{"formula": "HgS", "sg": "P3121, no. 152", "case": "under 1 GPa pressure", "xc": "LAK", "V/N [Å3/atom]": 22.9, "measured": "HgS (P3221) at ambient pressure: volume 23.55 Å³/atom (diffraction)"}
{"formula": "AgCo", "sg": "P63/mmc, no. 194", "case": "opposite spins on successive (11-20) layers", "xc": "PBE", "density of states within about 0.4 eV of the Fermi energy [states/eV per atom]": 1.544, "maximum site-projected spin moment [μB]": 1.637, "relative energy (reference: run with ferromagnetic initial moments) [meV per Co atom]": 192.1}
{"formula": "C5Si3", "sg": "Cm, no. 8", "xc": "rev-vdW-DF2", "density ρ [g/cm3]": 2.587, "mean nearest-neighbor separation [Å]": 1.592, "lattice constant a [Å]": 11.83, "cell length b [Å]": 3.015, "cell parameter along the c axis [Å]": 5.206, "cell angle beta (conventional cell) [°]": 93.69}
{"formula": "L12 FeNi3", "sg": "Pm-3m, no. 221", "case": "(001) in-plane biaxial strain of -4.5%, no out-of-plane cell relaxation", "xc": "PET-OMat-S (machine-learned potential)", "strain energy [meV atom⁻¹]": 56.20, "average in-plane stress (tensile positive) [GPa]": -22.28}
{"formula": "MgAl2S2Se2", "sg": "I41md", "xc": "PBEsol", "orientationally averaged effective hole mass (harmonic average) [m₀]": 0.467}
{"formula": "MoO9W2", "sg": "Cmmm, no. 65", "xc": "PBE", "remark": "without LO-TO splitting", "highest optical phonon frequency at Γ [cm-1]": 937}
{"formula": "CuH3Pb", "sg": "Pm-3m, no. 221", "xc": "PBEsol", "V/N [Å3/atom]": 10.2}
{"formula": "S4SnV", "sg": "P-3m1, no. 164", "case": "ε_[1-100] = +1%, uniaxial", "xc": "LDA", "magnetic moment per atom [μ_B/atom]": 0.17}
{"formula": "rock-salt SnTe", "sg": "Fm-3m, no. 225", "case": "(001)-plane biaxial strain: -2%", "xc": "PBEsol", "remark": "without LO-TO splitting", "highest optical phonon frequency at Γ [cm-1]": 62, "measured": "unstrained SnTe (rock salt, Fm-3m): zone-centre TO phonon 3.2 meV (4 K)"}
{"formula": "ZnGeCSe", "sg": "I212121", "xc": "r2SCAN", "orientationally averaged effective hole mass (harmonic average) [m₀]": 0.201}
{"formula": "SeSnTe", "sg": "P3m1, no. 156", "xc": "SCAN", "density of states within about 0.2 eV of the Fermi energy [states/eV per atom]": 0.470, "average vF [10⁵ m/s]": 7.110}
{"formula": "scheelite-type KO4Tc", "case": "under 6 GPa pressure", "xc": "r2SCAN", "computed band-gap energy [eV]": 3.55}
{"formula": "GeHf2O8Si", "sg": "I-4, no. 82", "xc": "PBEsol", "V/N [Å3/atom]": 10.0}
{"formula": "Cs2MoCdF6", "sg": "Fm-3m", "xc": "MACE-MPA-0 (machine-learned potential)", "V/N [Å3/atom]": 20.8}
{"formula": "GaInS6Sc2", "sg": "Cm, no. 8", "xc": "PBEsol", "minimum optical phonon frequency ω_min at the Γ point (imaginary modes negative) [cm-1]": 57.66}
{"formula": "NiW", "sg": "P4/mmm, no. 123", "case": "+3.6% [100]/[001] shear strain", "xc": "AM05", "density of states within about 0.2 eV of the Fermi energy [states/eV per atom]": 0.906, "strain energy [meV atom⁻¹]": 9.364, "shearing stress (τ) [GPa]": 6.429}
{"formula": "Ge2PbSi", "sg": "P3m1, no. 156", "case": "ε_[11-20] = -0.75%, uniaxial", "xc": "PBEsol", "density of states within about 0.2 eV of the Fermi energy [states/eV per atom]": 0.145, "strain energy [meV atom⁻¹]": 0.447, "tension-positive uniaxial stress [GPa]": -0.639}
{"formula": "B2NP", "sg": "P3m1, no. 156", "xc": "r2SCAN+D3(BJ)", "remark": "doubtful", "formation enthalpy [eV atom⁻¹]": 0.02}
{"formula": "Ag2GaInS4", "sg": "I-4, no. 82", "xc": "r2SCAN", "V/N [Å3/atom]": 23.0}
{"formula": "η2-AlCu", "sg": "C2/m, no. 12", "case": "(100)-plane biaxial strain: +1.6%", "xc": "PBE", "computed band-gap energy [eV]": 0.00, "measured": "unstrained AlCu (C2/m): band gap 0 eV (metallic, no gap)"}
{"formula": "FeCoAs2", "sg": "Pmn21", "case": "+1.2% biaxial strain in the (001) plane", "xc": "PET-OMAD-S (machine-learned potential)", "strain energy [meV atom⁻¹]": 3.551, "average in-plane stress (tensile positive) [GPa]": 3.606}
{"formula": "Ge3Sn", "sg": "P-6m2, no. 187", "xc": "MACE-MPA-0 (machine-learned potential)", "VRH shear modulus G [GPa]": 28.01, "polycrystalline Young's modulus (Hill) [GPa]": 72.74, "C11 [GPa]": 101.2, "C12 [GPa]": 45.96, "C13 [GPa]": 34.73, "C33 [GPa]": 108.5}
{"formula": "AlB7N8", "sg": "Cm, no. 8", "xc": "PBE+D3(BJ)", "me* [m₀]": 1.08}
{"formula": "LuO3Y", "sg": "R-3c, no. 167", "xc": "HSE06@PBE", "computed lowest direct band-gap energy E_dir [eV]": 5.463}